{"formula": "TiAlB4", "sg": "P6/mmm, hexagonal", "xc": "r²SCAN", "room-temperature resistivity [micro-ohm cm]": 11.4}
{"formula": "ScBe2H", "sg": "P-6m2, hexagonal", "xc": "r²SCAN", "room-temperature resistivity [micro-ohm cm]": 15.9}
{"formula": "BaAg2GeAs", "sg": "I4mm", "xc": "PBEsol", "room-temperature resistivity [micro-ohm cm]": 21.7}
{"formula": "Li2ZnGa", "sg": "F-43m, cubic", "xc": "PBEsol", "room-temperature resistivity [micro-ohm cm]": 6.7}
{"formula": "Zr2Tc", "sg": "I4/mmm", "xc": "PBEsol", "room-temperature resistivity [micro-ohm cm]": 34.0}
{"formula": "LiBaSrAu", "sg": "Pmmn", "xc": "PBEsol", "room-temperature resistivity [micro-ohm cm]": 47.8}
{"formula": "KPdPb", "sg": "P21/m, monoclinic", "xc": "PBEsol", "room-temperature resistivity [micro-ohm cm]": 57.5}
{"formula": "Zr2BSe", "sg": "P63/mmc", "xc": "PBEsol", "room-temperature resistivity [micro-ohm cm]": 31.7}
{"formula": "Nb4C3", "sg": "Pm-3m", "xc": "PBEsol", "room-temperature resistivity [micro-ohm cm]": 64.1}
{"formula": "BaAuIn3", "sg": "I4mm, tetragonal", "xc": "r²SCAN", "room-temperature resistivity [micro-ohm cm]": 17.5}
{"formula": "Ba3Al2Si2", "sg": "Immm, orthorhombic", "xc": "r²SCAN", "room-temperature resistivity [micro-ohm cm]": 88.1}
{"formula": "CrB-type calcium monosilicide", "xc": "r²SCAN", "room-temperature resistivity [micro-ohm cm]": 36.9, "expt.": "resistivity 61.8 μΩ cm (CrB type, 300 K, four-point van der Pauw)"}
{"formula": "AuCu3-type lanthanum tristannide", "xc": "r²SCAN", "room-temperature resistivity [micro-ohm cm]": 26.6, "expt.": "resistivity 19.5 μΩ cm (AuCu3 type, single crystal, 300 K, four-probe dc)"}
{"formula": "PtGa", "sg": "P213, cubic", "xc": "r²SCAN", "room-temperature resistivity [micro-ohm cm]": 28.3}
{"formula": "HfBCl", "sg": "P-3m1", "xc": "r²SCAN", "room-temperature resistivity [micro-ohm cm]": 31.4}
{"formula": "KSc3Bi2Te2", "sg": "R-3m, rhombohedral", "xc": "PBEsol", "room-temperature resistivity [micro-ohm cm]": 51.4}
{"formula": "LiNi2Al4", "sg": "I41/amd, tetragonal", "xc": "r²SCAN", "room-temperature resistivity [micro-ohm cm]": 6.8}
{"formula": "LiSr2Pd2", "sg": "Immm, orthorhombic", "xc": "r²SCAN", "room-temperature resistivity [micro-ohm cm]": 11.2}
{"formula": "CsCl-type RhBe", "xc": "r²SCAN", "room-temperature resistivity [micro-ohm cm]": 6.0}
{"formula": "LiPt2Cu", "sg": "Pmm2", "xc": "r²SCAN", "room-temperature resistivity [micro-ohm cm]": 5.5}
{"formula": "rock-salt yttrium monosulfide", "sg": "Fm-3m, cubic", "xc": "PBEsol", "room-temperature resistivity [micro-ohm cm]": 18.9}
{"formula": "ThPa3Co4Sn4", "sg": "I-42m", "xc": "r²SCAN", "room-temperature resistivity [micro-ohm cm]": 189.3}
{"formula": "Ba2IrH4", "sg": "I4/mmm, tetragonal", "xc": "r²SCAN", "room-temperature resistivity [micro-ohm cm]": 18.4}
{"formula": "Rh3Sb", "sg": "Pm-3m, cubic", "xc": "PBEsol", "room-temperature resistivity [micro-ohm cm]": 19.2}